At the DFT (PBEsol) level, Zr4AgCu [No. 97] shows a resistivity–mean free path product in the basal plane of 11.36 10⁻¹⁶ Ω m², a c-axis resistivity–mean free path product of 10.20 10⁻¹⁶ Ω m², a VRH Poisson's ratio of 0.455, a polycrystalline P-wave velocity of 4.167 km s⁻¹, a transverse elastic wave velocity in the polycrystal of 1.194 km s⁻¹ and a θD^el of 150.6 K.
At the MN15-L level, CuGeP2 [No. 122] shows a DOS within ~0.2 eV of EF of 0.501 states/eV per atom.
At the r2SCAN meta-GGA level, Na2CaHfTe4 [P2/m] (-2.4% biaxial strain in the (001) plane) shows a strain energy Es of 8.175 meV atom⁻¹ and an average in-plane stress (tensile positive) of -1.838 GPa.
According to TASK, Zn2HfO4 [No. 74] has an effective mass of electrons of 0.37 m_0.
At the DFT (PBEsol) level, Pb4SSeTe2 [No. 156] shows a mean atomic volume of 37.5 Å3/atom.
At the TPSS level, Nb2AuC [No. 194] shows a computed energy band gap of 0.00 eV.
At the r2SCAN+D3(BJ)-ATM level, Zn2SnGeP4 [No. 82] shows a mean atomic volume of 21.0 Å3/atom.
At the optB88-vdW level, Ba2Rh2Zn [R-3m] (remark: doubtful) shows a DOS within ~0.2 eV of EF of 0.706 states/eV per atom.
At the DFT (PBEsol) level, NaLiBeS2 [No. 46] shows an effective mass of electrons of 0.81 m_0.
According to PET-OMat-S+D3(BJ) (machine-learned potential), Na2CdCl2Br2 [No. 139] (remark: without LO-TO splitting) has a highest optical phonon frequency at Γ of 272 1/cm.
According to PET-OMat-S (machine-learned potential), TiCrRu5Ir [No. 38] (P = 4 GPa) has a mean atomic volume of 13.7 Å3/atom.
At the SevenNet-0 (machine-learned potential) level, AgRu7 [P4/mmm] (on the lattice of AgCu7) shows a frequency of the lowest Γ-point optical mode (negative values denote imaginary frequencies) of 58.52 1/cm.
According to HSE06 hybrid DFT, Fr2CuAgTiS4 [No. 21] has a computed minimum direct band gap of 3.208 eV.
According to r2SCAN meta-GGA, KAlSeTe [I212121] (remark: without LO-TO splitting) has a highest optical phonon frequency at Γ of 371 1/cm.
At the SevenNet-0 (machine-learned potential) level, Mg3Er [No. 225] shows a frequency of the lowest Γ-point optical mode (negative values denote imaginary frequencies) of 125.5 1/cm.
At the r2SCAN meta-GGA level, B2 NiMn (uniaxially strained by +0.8% along [110]) (remark: without LO-TO splitting) shows a highest optical phonon frequency at Γ of 263 1/cm.
According to DFT (PBEsol), KTl2InBr4 [No. 10] (remark: doubtful) has an effective mass of electrons of 0.31 m_0.
At the r2SCAN meta-GGA level, Ca2CdWO6 [No. 87] (P = 6 GPa) shows an a of 5.535 Å, a lattice parameter c of 8.085 Å, a density ρ of 6.335 g/cm3, a nearest-neighbor distance averaged over all atoms of 2.027 Å and an average distance from the Ca site to its 12 nearest neighbors of 2.828 Å.
At the HISS level, KBrF2 [No. 12] shows a computed energy band gap of 5.27 eV.
At the HSE06 hybrid DFT level, KNbO2 [R3m] shows a computed energy band gap of 2.03 eV.
At the B1WC level, 3R-WSe2 [No. 160] shows a computed energy band gap of 1.71 eV. Measurements on WSe2 (P63/mmc) find a band gap of 1.23 eV.
According to BEEF-vdW, Rb3BiSe4 [No. 217] (remark: without LO-TO splitting) has a highest optical phonon frequency at Γ of 182 1/cm.
According to r2SCAN+rVV10, W2IrNi [No. 47] (lattice fixed to that of W2IrPt) has a DOS within ~0.2 eV of EF of 0.729 states/eV per atom and a mean Fermi velocity ⟨vF⟩ of 3.648 10⁵ m/s.
At the GW (G0W0 from r2SCAN) level, chalcopyrite LiInS2 shows a computed minimum direct band gap of 3.805 eV. In experiments on LiInS2 (orthorhombic wurtzite-type (beta-NaFeO2 type), Pna21), the band gap is 3.72 eV (single crystal, 80 K, optical absorption edge).